DFT results

| crystal | space group | case | theory | remark | result | observed |
|---|---|---|---|---|---|---|
| ScCu2InO4 | C2/m | +1.2% biaxial strain in the (100) plane | PBEsol | - | largest O–ligand distance in the first coordination shell 1.822 angstrom; εzz (z normal to the (100) plane) -0.771 % | - |
| WMoS₄ | - | nanosheet | GFN1-xTB (tight binding) | - | computed minimum vertical band gap 1.756 eV | - |
| NiFeKF₅ | Imma | - | PBE+U | - | cell length a 6.323 angstrom; lattice constant b 7.358 angstrom; cell length c 10.71 angstrom | - |
| titanium(IV) oxide-II | Pbcn | +0.8% axial strain in the [001] direction | MACE-MPA-0 (machine-learned potential) | - | lowest zone-center optical phonon frequency (negative if imaginary) 106.3 cm^-1 | - |
| fcc platinum | - | - | PBE | - | average volume per atom 15.6 Å³ per atom | volume 15.08 Å³/atom (diffraction) |
| GaScN₂O₈ | P4̄ | - | r2SCAN | - | CBM effective mass 2.54 m₀ | - |
| BeGeS₃ | R3m | biaxially strained by -1.6% in the (0001) plane | LDA | - | average volume per atom 17.2 Å³ per atom | - |
| MoWSe₂Te₂ | P3m1 | biaxially strained by +1.5% in the (0001) plane | PBE+D3(BJ) | - | εzz (z normal to the (0001) plane) -0.620 % | - |
| Mg₂AsTe₂ | P6₃/mmc | - | PET-MAD-S 1.6 (machine-learned potential) | - | average volume per atom 25.5 Å³ per atom | - |
| Mg₄H₇F | Amm2 | -1% axial strain in the [010] direction | PBEsol | - | energy relative to the unstrained structure 0.400 meV atom⁻¹; tension-positive uniaxial stress -1.019 GPa | - |
| dipotassium hexachlorotungstate (K₂WCl₆) | Fm3̄m | - | LDA | - | density of states N(E) averaged over approximately EF ± 0.2 eV 0.912 states/eV per atom | - |
| 2H-aluminum monophosphide | - | P = 1 GPa | PBEsol | - | computed minimum vertical band gap 2.368 eV | AlP (F-43m) at ambient pressure: smallest direct gap 3.6 eV (298 K) |
| GaAu₆Si₂ | P6̄2m | - | PBEsol | doubtful | average nearest-neighbour interatomic distance 2.640 angstrom; cell length a 7.514 angstrom; cell length c 3.037 angstrom; average distance from the Ga site to its 6 nearest neighbors 2.744 angstrom | - |
| MgPbSSe | R3m | - | PBEsol | - | formation enthalpy -0.91 eV atom⁻¹ | - |
| δ′-NbN | P63/mmc | started as P63/mmc | PET-OMat-S (machine-learned potential) | - | bulk elastic modulus 324 GPa | NbN (hexagonal epsilon-NbN, P63/mmc): bulk modulus 373.3 GPa (ceramic, 300 K, ultrasonic interferometry) |
| TaW3S8 | P-6m2 | - | r²SCAN+D3(BJ) | - | density 7.477 g/cm^3; average nearest-neighbour interatomic distance 2.420 angstrom; cell length a 3.207 angstrom; cell length c 24.65 angstrom; average distance from the W site to its 6 nearest neighbors 2.413 angstrom | - |
| CdMg₁₄Sb | P6̄m2 | - | PBEsol | - | density of states N(E) averaged over approximately EF ± 0.4 eV 0.403 states/eV per atom | - |
| TiZrN₂ | C2/m | -4.5% axial strain in the [001] direction | PET-MAD-S 1.6 (machine-learned potential) | - | energy relative to the unstrained structure 23.84 meV atom⁻¹; tension-positive uniaxial stress -15.77 GPa | - |
| AlScIn₂O₆ | P4/mmm | - | PBEsol | - | bulk elastic modulus 165 GPa | - |
| GaVC2 | P63mc | - | RPBE | - | lowest zone-center optical phonon frequency (negative if imaginary) 78.58 cm^-1 | - |
| Mg₅S₂Se₂Te | I4̄m2 | - | PET-OMat-S (machine-learned potential) | - | lowest zone-center optical phonon frequency (negative if imaginary) 46.49 cm^-1 | - |
| AlGaN₂ | R3m | - | PET-OMat-S (machine-learned potential) | - | arithmetic mean of the Voigt and Reuss shear moduli 114.9 GPa; VRH Young's modulus 284.1 GPa; second-order elastic constant C11 365.3 GPa; second-order elastic constant C12 103.0 GPa; second-order elastic constant C13 71.83 GPa; second-order elastic constant C33 394.9 GPa | - |
| Al3AsSb2 | I-4m2 | - | WC | - | computed bandgap energy 0.86 eV | - |
| cubic LaAlO3 | Pm-3m | - | WC | - | computed minimum vertical band gap 3.526 eV | LaAlO3 (perovskite, R-3c): band gap 5.6 eV |